* Ru<sub>3</sub>Hf<sub>3</sub>As<sub>2</sub>P (space group P-6, hexagonal), +3% (11-20) biaxial strain: GGA-PBEsol lattice constant c 3.979 Å, mass density 11.73 g cm⁻³, mean nearest-neighbour distance 2.537 Å, shortest Hf nearest-neighbour distance 2.716 Å, longest center-to-vertex distance in the Hf coordination polyhedron 3.553 Å, ε<sub>zz</sub> (z normal to the (11-20) plane) -2.417 %
* CuS (copper(II) sulfide) (space group P4<sub>2</sub>/mmc, tetragonal), ε_[100] = -0.8%, uniaxial: GGA-PBEsol lattice constant c 5.950 Å, mass density 4.581 g cm⁻³, mean nearest-neighbour distance 2.262 Å, shortest S nearest-neighbour distance 2.260 Å, longest center-to-vertex distance in the S coordination polyhedron 2.268 Å; vs measured: unstrained CuS (covellite, P63/mmc): density 4.7 g/cm³
* lanthanum yttrium scandium oxide (LaYSc<sub>2</sub>O<sub>6</sub>) (space group P-3m1, trigonal), +3% (10-10) biaxial strain: GGA-PBE lattice constant c 12.77 Å, mass density 4.594 g cm⁻³, mean nearest-neighbour distance 2.147 Å, shortest La nearest-neighbour distance 2.404 Å, longest center-to-vertex distance in the La coordination polyhedron 2.438 Å, ε<sub>zz</sub> (z normal to the (10-10) plane) -2.894 %
* intermetallic Hf<sub>3</sub>Mo<sub>3</sub>Sn<sub>2</sub> (space group R32, rhombohedral), +1.2% (11-20) biaxial strain: r²SCAN lattice constant c 9.225 Å, mass density 11.62 g cm⁻³, mean nearest-neighbour distance 2.730 Å, shortest Hf nearest-neighbour distance 2.650 Å, longest center-to-vertex distance in the Hf coordination polyhedron 3.407 Å, ε<sub>zz</sub> (z normal to the (11-20) plane) -1.332 %
* Ge<sub>3</sub>SiO<sub>8</sub> (space group R-3, rhombohedral), -3% (10-10) biaxial strain: r²SCAN lattice constant c 7.904 Å, mass density 6.501 g cm⁻³, mean nearest-neighbour distance 1.820 Å, shortest Ge nearest-neighbour distance 1.848 Å, longest center-to-vertex distance in the Ge coordination polyhedron 1.954 Å, ε<sub>zz</sub> (z normal to the (10-10) plane) 1.891 %
* NbMn (space group Cmmm): GGA-PBEsol (remark: doubtful) lattice constant c 4.043 Å
* gold copper germanide (AuCuGe<sub>2</sub>) (space group P-3m1, trigonal), +1% (10-10) biaxial strain: GGA-PBE lattice constant c 5.319 Å, mass density 9.321 g cm⁻³, mean nearest-neighbour distance 2.586 Å, shortest Ge nearest-neighbour distance 2.561 Å, longest center-to-vertex distance in the Ge coordination polyhedron 2.738 Å, ε<sub>zz</sub> (z normal to the (10-10) plane) -1.227 %
* NbZrSrBaO<sub>6</sub> (space group P4mm, tetragonal), -2.4% (100) biaxial strain: GGA-PBE lattice constant c 8.113 Å, mass density 6.064 g cm⁻³, mean nearest-neighbour distance 2.191 Å, shortest Sr nearest-neighbour distance 2.817 Å, longest center-to-vertex distance in the Sr coordination polyhedron 2.921 Å, ε<sub>zz</sub> (z normal to the (100) plane) 1.496 %
* titanium chromium carbide (TiCrC<sub>2</sub>) (space group R-3m, rhombohedral), ε_[11-20] = +3%, uniaxial: GGA-PBE (remark: doubtful) lattice constant c 14.47 Å, mass density 5.504 g cm⁻³, mean nearest-neighbour distance 2.065 Å, shortest Cr nearest-neighbour distance 2.045 Å, longest center-to-vertex distance in the Cr coordination polyhedron 2.085 Å, ⟨ε<sub>⊥</sub>⟩ -0.681 %
* PtTe2 (space group P-3m1), -1% biaxial strain in the (10-10) plane: PBE+D3(BJ) lattice constant c 5.050 Å, mass density 10.45 g cm⁻³, mean nearest-neighbour distance 2.696 Å, shortest Te nearest-neighbour distance 2.696 Å, longest center-to-vertex distance in the Te coordination polyhedron 2.707 Å, ε<sub>zz</sub> (z normal to the (10-10) plane) 0.740 %; vs measured: unstrained PtTe2 (moncheite, P-3m1): density 10.16 g/cm³; unstrained PtTe2 (trigonal 1T (CdI2 type), P-3m1): a = 4.025, c = 5.224 Å (single crystal, X-ray diffraction)
* GePb<sub>3</sub> (space group P-4m2, tetragonal): GGA-PBE (remark: doubtful) lattice constant c 6.861 Å
* barium zirconium titanium oxide (Ba<sub>2</sub>Zr<sub>2</sub>Ti<sub>3</sub>O<sub>12</sub>) (space group R-3, rhombohedral), ε_[11-20] = +4.5%, uniaxial: GGA-PBEsol lattice constant c 28.05 Å, mass density 5.419 g cm⁻³, mean nearest-neighbour distance 1.998 Å, shortest O nearest-neighbour distance 1.849 Å, longest center-to-vertex distance in the O coordination polyhedron 2.297 Å, ⟨ε<sub>⊥</sub>⟩ -1.323 %
* Fe (iron) (space group I4/mmm, tetragonal), ε_[100] = -1.6%, uniaxial: GGA-PBE lattice constant c 3.701 Å, mass density 8.717 g cm⁻³, mean nearest-neighbour distance 2.379 Å, shortest Fe nearest-neighbour distance 2.379 Å, longest center-to-vertex distance in the Fe coordination polyhedron 2.510 Å, ⟨ε<sub>⊥</sub>⟩ 0.281 %; vs measured: unstrained Fe (Im-3m): density 7870 kg/m³ (at STP)
* Zn2SnGeO6 (space group R3), +1.5% biaxial strain in the (10-10) plane: GGA-PBEsol lattice constant c 13.78 Å, mass density 6.552 g cm⁻³, mean nearest-neighbour distance 1.952 Å, shortest Sn nearest-neighbour distance 2.036 Å, longest center-to-vertex distance in the Sn coordination polyhedron 2.147 Å, ε<sub>zz</sub> (z normal to the (10-10) plane) -1.179 %
* hcp rhodium, ε_[11-20] = +0.8%, uniaxial: GGA-PBE lattice constant c 4.375 Å, mass density 12.09 g cm⁻³, mean nearest-neighbour distance 2.695 Å, shortest Rh nearest-neighbour distance 2.695 Å, longest center-to-vertex distance in the Rh coordination polyhedron 2.746 Å, ⟨ε<sub>⊥</sub>⟩ -0.220 %; vs measured: unstrained Rh (fcc, Fm-3m): density 12.4 g/cm³ (298 K)
* sodium bismuth zirconium oxide (NaBiZr<sub>2</sub>O<sub>6</sub>) (space group R3, rhombohedral), -2% (10-10) biaxial strain: r²SCAN lattice constant c 14.12 Å, mass density 6.367 g cm⁻³, mean nearest-neighbour distance 2.105 Å, shortest Zr nearest-neighbour distance 2.016 Å, longest center-to-vertex distance in the Zr coordination polyhedron 2.205 Å, ε<sub>zz</sub> (z normal to the (10-10) plane) 1.467 %